MgSiSb<sub>2</sub>O<sub>8</sub> (Amm2) was studied in TPSS, where its mean electron mass equals 0.31 electron masses.
Within PBEsol, CaPbTi<sub>2</sub>O<sub>6</sub> (P4mm) (+2.4% [110] uniaxial strain) (remark: doubtful) is found to have a mean electron mass of 0.69 electron masses.
elpasolite Cs2AgInCl6 (ε = +2% along [111], all other strain components zero) was studied in PBEsol, where its mean electron mass equals 0.26 electron masses.
Al<sub>3</sub>B<sub>5</sub>N<sub>8</sub> (Cm) was studied in PBEsol+D3(BJ), where its mean electron mass equals 0.40 electron masses.
BaSrHf2O6 (P4/mmm) (+0.5% strain applied along the [001] axis) was studied in PBE, where its mean electron mass equals 0.49 electron masses.
MgGeNP (P3m1) (-1% [11-20] uniaxial strain) was studied in PBEsol, where its mean electron mass equals 0.30 electron masses.
TaNbV<sub>2</sub>O<sub>10</sub> (Pm) (shear strain of +3.38% between the [010] and [100] directions) was studied in PBE (remark: doubtful), where its mean electron mass equals 1.78 electron masses.
Sc4Al3N7 (R-3m) (-3% biaxial strain in the (0001) plane) was studied in PBEsol, where its mean electron mass equals 0.32 electron masses.
Ag<sub>2</sub>In<sub>2</sub>GeS<sub>6</sub> (Cc) (shear strain of +2.25% between the [010] and [001] directions) was studied in PBEsol, where its mean electron mass equals 0.18 electron masses.
CsYHf2O6 (P4/mmm) was studied in PBE, where its mean electron mass equals 0.52 electron masses.
Within PBEsol, La<sub>2</sub>ScAlO<sub>6</sub> (R-3) (remark: doubtful) is found to have a mean electron mass of 2.34 electron masses.
Within r2SCAN, pyrargyrite Ag<sub>3</sub>SbS<sub>3</sub> is found to have a mean electron mass of 0.42 electron masses.
Within PBEsol, In3GaP4 (R3m) (+3% uniaxial strain along [0001]) is found to have a mean electron mass of 0.04 electron masses.
Within PBEsol, TlInClBr (P4mm) (remark: doubtful) is found to have a mean electron mass of 0.26 electron masses.
Within PBE, Sc2GeSiO7 (Cm) is found to have a mean electron mass of 2.39 electron masses.
Na<sub>2</sub>CO<sub>3</sub> (C2/m) (+3% strain along [001], no Poisson relaxation) was studied in mBJ, where its mean electron mass equals 3.55 electron masses.
BaPbZr<sub>2</sub>O<sub>6</sub> (P4/mmm) was studied in r2SCAN, where its mean electron mass equals 0.88 electron masses.
NaAgCl2 (P-3m1) (-2.25% biaxial strain in the (0001) plane, other dimensions held) was studied in LDA, where its mean electron mass equals 0.37 electron masses.
GaVO<sub>4</sub> (P-42<sub>1</sub>m) was studied in PBE, where its mean electron mass equals 1.04 electron masses.
Within GLLB-SC, MgZnO<sub>2</sub> (Pm) ((010) plane strained biaxially by -1%) is found to have a mean electron mass of 0.36 electron masses.
Ca<sub>2</sub>TiSnO<sub>6</sub> (Pmm2) was studied in PBEsol (remark: doubtful), where its mean electron mass equals 0.65 electron masses.
Within LDA, In<sub>2</sub>GaYN<sub>4</sub> (Pm) (+1% [001] uniaxial strain) is found to have a mean electron mass of 0.11 electron masses.
Within PBEsol, Sc<sub>2</sub>TaVO<sub>8</sub> (I-4) ((001) plane strained biaxially by -3%) is found to have a mean electron mass of 3.32 electron masses.
In experiments on unstrained CdGa2Se4 (I-4), the electron mass is 0.14 m_e (single crystal, 13 K, analysis of measured exciton spectra). Within r2SCAN, defect chalcopyrite CdGa<sub>2</sub>Se<sub>4</sub> ((001) plane strained biaxially by -3%) is found to have a mean electron mass of 0.17 electron masses.